Calculated properties

[r²SCAN] HfNi3 (No. 139): spin polarisation of the current, negative for the minority spin = 0.00 %, lowest plasma frequency of any direction = 1.45 eV, highest plasma frequency of any direction = 3.81 eV, resistivity times mean free path = 21.9 10⁻¹⁶ Ω m², resistivity times mean free path, along the best axis = 15.9 10⁻¹⁶ Ω m², resistivity times mean free path, along the worst axis = 87.6 10⁻¹⁶ Ω m²
[r²SCAN] Ca2Sc3Ge4 (No. 62): magnetic moment = 0.00 μB per atom
[r²SCAN] KNaBa2B12Se2 (C2221): bulk modulus = 71 GPa
[r²SCAN] monoclinic MoO2 (P21/c): density = 6.47 g/cm³, energy above competing phases = -56 meV/atom, cohesive energy = 5.88 eV/atom, states at Fermi level = 0.16 per eV per atom; vs experiment: density 6.34 g/cm³ (monoclinic), cohesive energy 6.03 eV per atom (heats of formation)
[r²SCAN] Ti8Al4CN3 (No. 164), He_i defect: change of the cell's net moment with one He atom added = 0.00 μB
[SCAN] SO3 (sulfur trioxide) (No. 19): volume = 13.7 Å³ per atom; vs experiment: SO3 (Pna21): volume 14.34 Å³/atom (diffraction)
[r²SCAN] PbBiAl2O5F (P4/m): magnetic moment = 0.00 μB per atom
[r²SCAN] FeTaO4 (P-421m): largest atomic moment = 3.88 μB, magnetisation = 0.00 T, lead of parallel spins over the best other order = -147 meV per magnetic atom; vs experiment: FeTaO4 (P42/mnm): ordered moment 2.96 μB (for Fe, 77 K)